{"formula": "Sc2TaBiN4", "sg": "P-6m2", "case": "uniaxial strain ε = +3% along [1-100]", "xc": "PET-OMAD-S (machine-learned potential)", "average volume per atom [A^3/atom]": 12.2}
{"formula": "CoCuAl", "sg": "P3m1", "xc": "EAM (force field)", "remark": "doubtful: it relaxed to a cell whose proportions differ from the given one's by over 8%", "average volume per atom [A^3/atom]": 13.1}
{"formula": "In5AlP6", "sg": "Cm", "case": "uniaxial strain ε = +1.5% along [001]", "xc": "r2SCAN", "average volume per atom [A^3/atom]": 24.9}
{"formula": "HfZrAu2Al2", "sg": "P-62m", "xc": "PET-OMat-S (machine-learned potential)", "average volume per atom [A^3/atom]": 18.6}
{"formula": "ordered NiGe0.125Si0.875", "sg": "Pm", "case": "uniaxial strain ε = +2.4% along [001]", "xc": "PBE", "average volume per atom [A^3/atom]": 12.5}
{"formula": "Mg3CdN", "sg": "Pm-3m", "xc": "PBE", "average volume per atom [A^3/atom]": 16.7}
{"formula": "hcp Nb", "sg": "P63/mmc", "experimental value": "Nb (Im-3m): volume = 17.98 Å³/atom (diffraction)", "xc": "LAK", "average volume per atom [A^3/atom]": 19.8}
{"formula": "PbSnO2", "sg": "P4/nmm", "case": "biaxially strained by -0.8% in the (001) plane", "xc": "PBE+D3(BJ)", "average volume per atom [A^3/atom]": 18.9}